First-principles data

Na2IrF6 (P-31m) (10 GPa) was studied in SevenNet-0 (machine-learned potential) (remark: doubtful: it relaxed to a cell whose proportions differ from the given one's by over 8%), where its volume equals 12 Å³ per atom.
Within LDA, ZnAl2SnN4 (Pm) (+2% biaxial strain parallel to (001)) is found to have a volume of 12 Å³ per atom.
Within r2SCAN+D3(BJ), TaTe2 (P-6m2) is found to have a volume of 27 Å³ per atom. In the lab, TaTe2 (C2/m) shows a volume of 26.32 Å³/atom (diffraction).
Na2InH5 (P4/mmm) was studied in N12, where its volume equals 15 Å³ per atom.
Mg2Pb3S3Se2 (Imm2) (-1% biaxial strain parallel to (001)) was studied in HSE06, where its volume equals 24 Å³ per atom.
Within r²SCAN, Ir3Cd7 (Im-3m) (-0.5% biaxial strain parallel to (111)) is found to have a volume of 21 Å³ per atom.
ScO2 (C2/m) (+2.4% biaxial strain parallel to (001)) was studied in r²SCAN, where its volume equals 11 Å³ per atom.
Within PBEsol, HgMg6Te7 (I-4m2) is found to have a volume of 34 Å³ per atom.